{"formula": "CrZn", "sg": "P4/nmm", "case": "↑↑↓↓ spin order", "xc": "rMS-RPBEl", "magnetic moment [μB/atom]": 0.00}
{"formula": "Co₂Ag₃Al₃", "sg": "P4/mmm", "case": "pressurized to 5 GPa", "xc": "SCAN+rVV10", "magnetic moment [μB/atom]": 0.26}
{"formula": "L12-ordered Fe₃Pt", "xc": "optB88-vdW", "magnetic moment [μB/atom]": 2.09, "measured": "saturation moment per atom 2.15 μB"}
{"formula": "LiLa₂FeO₆", "sg": "R3̄", "case": "(112̄0) plane strained biaxially by -3%", "xc": "PBEsol+SOC", "remark": "not the ground state", "magnetic moment [μB/atom]": 0.30}
{"formula": "CrGeAl₂", "sg": "I4/mmm", "xc": "r2SCAN-L", "magnetic moment [μB/atom]": 0.00}
{"formula": "Sc₆CoNi", "sg": "Pmmm", "xc": "r2SCAN", "magnetic moment [μB/atom]": 0.56}
{"formula": "IrCo₃Ag", "sg": "R3m", "xc": "mBEEF", "magnetic moment [μB/atom]": 1.25}
{"formula": "manganese aluminum (MnAl)", "sg": "Pm3̄m", "case": "(001) biaxial strain, ε_∥ = +2.4%, ε_⊥ = 0", "xc": "HSE06", "magnetic moment [μB/atom]": 1.87}